DFT results

Task: estimate the r2SCAN-L result for RuCuAl in P-3m1.
Answer: volume per atom 13.0 A^3/atom

Q: What does DFT (r2SCAN) give for MnGaP2O8 in C2?
A: The volume per atom is 13.5 A^3/atom.

Task: estimate the HISS+SOC result for MgHg3S2Te2 in Pm.
Answer: volume per atom 29.0 A^3/atom

Q: What does r2SCAN+D3(BJ) give for HfPtS3Se in P3m1?
A: The volume per atom is 21.4 A^3/atom.

Q: What does r2SCAN+D3(BJ) give for BaSrSe2O6 in R-3?
A: The volume per atom is 17.7 A^3/atom.

Q: What does r2SCAN-L give for MgRhPdZn in F-43m?
A: The volume per atom is 14.5 A^3/atom.

Q: What does DFT (PBEsol) give for W2Mo2Si7Ge in I4mm (P = 4.5 GPa)?
A: The volume per atom is 13.2 A^3/atom.

Task: estimate the PET-OMAD-S (machine-learned potential) result for CuTlSe2 in I-42d.
Answer: volume per atom 25.1 A^3/atom
As measured, CuTlSe2 (I-42d) has a volume of 24.81 Å³/atom (diffraction).

Task: estimate the hybrid DFT (HSE06) result for Pd3PtAg2S6 in P-3m1.
Answer: volume per atom 18.9 A^3/atom

Q: What does optPBE-vdW give for AgHgBi2As2 in Pm?
A: The volume per atom is 27.5 A^3/atom.

Q: What does EAM (force field) give for TaPt2 in Immm (P = 3 GPa) (remark: doubtful: it relaxed to a cell whose proportions differ from the given one's by over 8%)?
A: The volume per atom is 16.0 A^3/atom.
Measurements on TaPt2 (Cmcm) at ambient pressure find a volume of 15.90 Å³/atom (diffraction).

Task: estimate the OFR2 result for Nb4MoAl in P4/mmm.
Answer: volume per atom 16.9 A^3/atom